First-principles data

| Compound | Space group | System | measured | Functional | Remark | Result |
|---|---|---|---|---|---|---|
| HgSe₄SnTl₂ | I4̄2m, No. 121 | - | density = 7.7871 g/cm³ (tetragonal, X-ray density) | r²SCAN | - | ρ 7.48 g cm⁻³; energy above the convex hull of competing phases -8 meV/atom; cohesive energy 2.69 eV per atom |
| CuIn₄Pt | P4/mmm, No. 123 | (100)-oriented surface | - | r²SCAN | - | workfunction 4.18 eV |
| CaGa₄Pt₆ | P6̄m2, No. 187 | - | - | r²SCAN | - | shear modulus 52 GPa; Young's modulus 141 GPa |
| CoV₃ | Fm3̄m, No. 225 | - | - | r²SCAN | - | K_0 181 GPa |
| CaLu2O4 | Pnma | - | - | HSE06 | - | calculated smallest valence-to-conduction band separation at the same k-point 5.32 eV |
| GaHfNi | P6̄2m, No. 189 | (0001)-oriented surface, NSP calculation | - | r²SCAN | - | E_surf 2.26 J m-2 |
| Cu₃Pt₄Sn | I4/mmm, No. 139 | - | - | r²SCAN | - | ρ 15.69 g cm⁻³; energy above the convex hull of competing phases -6 meV/atom; cohesive energy 4.99 eV per atom; density of states at the Fermi level 0.34 per eV per atom |
| AgAsSr | P6₃/mmc, No. 194 | - | volume = 24.55 Å³/atom (diffraction) | r²SCAN | - | volume per atom 24.9 Å³ per atom |
| Co₃RuSc₂ | P6₃/mmc, No. 194 | (0001)-oriented surface | - | r²SCAN | on (0001), next to Ru and Sc | adsorption energy ΔE_ads of H₂O dissociated into neighboring fragments, calculated with r2SCAN -2.66 eV |
| As₄Fe₄NaSr | Cmmm, No. 65 | (010)-oriented surface | - | r²SCAN | - | workfunction 1.96 eV |
| β-cadmium diphosphide | - | - | CdP2 (α, Pna21): density = 4.18 g/cm³ (single crystal, X-ray) | PBEsol | - | ρ 4.23 g cm⁻³; energy above the convex hull of competing phases -39 meV/atom |
| γ-magnesium orthogermanate | - | - | Mg2GeO4 (spinel, Fd-3m): optical gap = 5.1 eV (film, spectroscopic ellipsometry) | HSE06 | - | calculated bandgap 5.19 eV |
| CTeZr₂ | P6₃/mmc, No. 194 | - | - | r²SCAN+rVV10 | - | ρ 7.39 g cm⁻³; energy above the convex hull of competing phases -31 meV/atom; cohesive energy 6.63 eV per atom; density of states at the Fermi level 0.20 per eV per atom |
| CaIr2P2 | P3221 | - | - | QSGW with the vertex | - | quasiparticle band gap from QSGW including vertex corrections 0.64 eV; smallest direct gap in vertex-corrected quasiparticle self-consistent GW 0.64 eV |
| BiO₄Sc | P2/c, No. 13 | - | - | r²SCAN, under hydrostatic pressure | - | bulk modulus under hydrostatic pressure 150 GPa |
| F₆Mg₂Pb | P3̄1m, No. 162 | - | - | r²SCAN+rVV10 | - | K_0 76 GPa |